Crystal & Space group & Functional & Remark & Result & experiment \\
\hline
tetragonal Pt$_{5}$AgP & P4/mmm & LDA & doubtful: it includes the strain energy of another functional's geometry & energy of formation -0.18 eV per atom & - \\
orthorhombic Na$_{2}$GeBr$_{4}$ & Cmmm & MS1 & - & energy of formation -1.25 eV per atom & - \\
MgGa2O4 & Cmcm & MACE-MPA-0 (machine-learned potential) & without LO-TO splitting & top optical phonon 663 cm⁻¹ & MgGa2O4 (alloy, Fd-3m): highest zone-centre phonon = 744 cm⁻¹ (Raman) \\
rhombohedral CaZn$_{3}$V$_{2}$O$_{8}$ & R$\bar{3}$m & PBEsol & - & energy of formation -2.00 eV per atom & - \\